DFT results

When As replacing N in beta-trisilicon tetranitride (nitrogen site having 3 silicon neighbours, mean distance 1.74 Å, excess of spin-up over spin-down worth 0 μB at charge 0 and 1 μB at charge -1) is calculated with r2SCAN + one-dimensional multiphonon theory with HSE06 coupling (remark: one charge is never the lowest (negative U); from an extrapolated curve; such values missed their lab check badly, and real capture can be far faster), the direct multiphonon capture cross-section at 300 K (electron capture at charge 0) is 2.8e-17 cm².
When the reaction N2H4* → 2 NH2* on Ir(111) precovered with 3.9 NH per nm² (1.03 nm² cell) is calculated with harmonic transition-state theory on optB88-vdW//rev-vdW-DF2 (remark: the same calculation in rev-vdW-DF2 missed its lab check on clean surfaces' barriers; the layer has a lower arrangement that the search missed; the search may have missed a lower arrangement of the layer; any barrier to entering the layer is left out), the log10 of the reaction probability per collision from the gas (300 °C, if the layer doesn't block it) is 0.0.
When a Zn atom (bonded to 4 O; 3.58 Å from the defect) at an O vacancy holding one H (charge +1; as H on metal; the missing O was bonded to 2 In and 1 Ga; nearest metals Ga at 2.0 Å, In at 2.1 Å, In at 2.7 Å, Ga at 3.0 Å and Zn at 3.3 Å) in amorphous InGaZnO4 of low density (5.53 g/cm³) is calculated with DFT-r2SCAN (remark: such values missed their lab check; a learned potential made the glass), the quadrupole coupling C_Q of ⁶⁷Zn is -25.8 MHz and the field-gradient asymmetry η is 0.39.
We ran DFT-PBEsol on randomly placed interstitial N atoms in titanium (Ti) (P6₃/mmc, #194) (c = 12.0/100 per lattice site) and found that its shortest distance from N to the nearest N is 2.93 Å, its shortest distance from N to the nearest Ti is 2.03 Å and its shortest distance from Ti to the nearest Ti is 2.78 Å.
When AlHBr on Al-terminated Al₃Ta(110) is calculated with rev-vdW-DF2, the net Bader charge on the adsorbate is -0.44 e, the work function change on adsorption (one adsorbate per 1.4 nm²) is 0.34 eV and the highest harmonic wavenumber of the adsorbate is 1267 cm-1.
When an O atom (of a hydroxyl; neighbours Ga at 1.97 Å (which has 4 O), In at 2.32 Å (4 O), In at 2.41 Å (6 O); H at 1.006 Å; 1.01 Å from the defect) at interstitial H (charge -1; as a hydroxyl; nearest metals Ga at 2.4 Å, In at 2.4 Å, Ga at 2.4 Å, In at 2.7 Å and Ga at 2.7 Å) in amorphous In-Ga-O with In:Ga = 2:1 is calculated with r2SCAN ΔSCF (remark: a learned potential made the glass; the structure isn't a minimum in HSE06; metals trap two of the electrons, and in HSE06 such forms are almost never as stable as charge +1; without the cell's charged background, about 0.2 eV higher per unit of positive charge), the core-level O 1s binding-energy shift (relative to its element's mean in the defect-free film) is 2.01 eV.
When MoCl5 adsorbed on a full inhibitor layer of acetylacetone (enol) (bound by Hacac + OH* → C5H7O2* + H2O; 3.0 per nm²) on hydroxylated m-ZrO₂(1̄11) surface (4.5 bridging OH/nm²) (1.33 nm² supercell) is calculated with optB88-vdW//r2SCAN+rVV10 (remark: not checked against measurements; includes a rearrangement of the surface; the adsorbed precursor is ionized, so this holds only at about one per cell), the molecular adsorption energy (negative if bound) is -0.79 eV.
When anatase TiO2 with 4 Zr for Ti in 8 formula units (one quasi-random cell, stress-free, space group P21, the ideal anatase cell's axes a ≤ b) is calculated with DFT-PBEsol (remark: the same calculation in PBEsol on the r2SCAN+rVV10 structure missed its lab check), the optical permittivity along a is 5.54, the optical permittivity along b is 5.54 and the optical permittivity along c is 5.12.
When the reaction Hf* + 4 F* + 4 HNMe2(g) → Hf vacancy + Hf(NMe2)4(g) + 4 HF(g) at a top Hf atom (originally bonded to 5 F and 1 O) on a-HfO₂ with an areal fluorine density of 6.7×10¹⁴ cm⁻² (1.19 nm² surface cell) is calculated with HSE06-D3(BJ)//r2SCAN+rVV10 (remark: r2SCAN+rVV10 missed its lab check on which materials etch; one patch of a glass that a learned potential made; the surface is metastable, as it has a lower form), the overall reaction energy per atom removed is 8.49 eV.
We ran PBEsol on r2SCAN geometries on Nb replacing Si in titanium disilicide (TiSi₂) (Fddd, #70) (chemical-potential range limited by precipitation of the pure elements or by vacancies forming spontaneously, without other compounds as competing phases) (remark: not checked against measurements) and found that its solution energy (Ti-rich, Nb from bulk Nb) is 0.72 eV and its solution energy (Si-rich, Nb from bulk Nb) is 1.73 eV.
We ran DFT-HSE06 on the As vacancy complexed with an interstitial H atom in zinc-blende aluminium arsenide (F4̄3m, #216) (ground-state structure at each charge state q) (remark: not checked against measurements) and found that its transition level above valence band (0/-1) is 1.84 eV, its pressure coefficient of the transition level's height above the valence band (0/-1) is -3 meV/GPa and its pressure coefficient of the transition level's depth below the conduction band (0/-1) is -18 meV/GPa.
We ran r2SCAN ΔSCF on r2SCAN+rVV10 geometries on a surface Al atom (bonded to 3 O, and to C of the adsorbate; 0.4 Å above the adsorbate-free surface's top heavy atom) beside intact adsorbed ZrCp(NMe2)3 on Al₂O₃(0001) (α phase, clean surface) (adsorbed at an areal density of 0.73/nm²) (remark: its lab check passed, but had no case like this; partly dissociated, with a bond stretched by over 18%; its calibration, in a metal, may not carry over; at best metastable, as a reacted form is lower) and found that its core-level Al 2p3/2 binding energy (from the vacuum level of the adsorbate-free surface, calibrated to one measured line) is 78.26 eV.
When N on O's site next to interstitial F in α-quartz SiO2 (P3221) (charge +1, spin 1/2, about C1 symmetry, nucleus: O with 2 Si at 1.58 to 1.63 Å, 2.73 Å from the atom with the most spin) is calculated with DD-PBE0 on HSE06 geometries, the isotropic ¹⁷O hyperfine coupling a is -1.43 MHz, the axial ¹⁷O hyperfine coupling b (A∥ = a + 2b) is -3.56 MHz, the quadrupole coupling eQVzz/h of ¹⁷O is -5.48 MHz and the net spin on the atom (in its Voronoi cell) is 0.017 electrons.
We ran r2SCAN on HSE06 geometries on interstitial F next to interstitial F in bixbyite In2O3 (Ia-3) (charge -1, spin 1/2, about C1 symmetry, nucleus: In with 6 O at 2.11 to 2.24 Å, 4.64 Å from the atom with the most spin) and found that its net spin on the atom (in its Voronoi cell) is 0.001 electrons.
We ran HISS on Pt replacing Hf in ordered Hf₀.₅Zr₀.₅O₂ (Pc, #7) (μ_tot(q = 0) = 0 μB, μ_tot(q = -1) = 1 μB) (remark: such values missed their lab check) and found that its vertical emission energy if radiative (electron capture at charge 0) is 1.06 eV and its vertical photoionization energy (electron release from charge -1) is 4.85 eV.
In the lab, NiB (Cmcm) shows a formation enthalpy of -46 kJ/mol (quoted from thermochemical reference data). We ran RPBE//rev-vdW-DF2 on CrB-type nickel monoboride (remark: not checked against measurements) and found that its energy of formation is -0.23 eV/atom.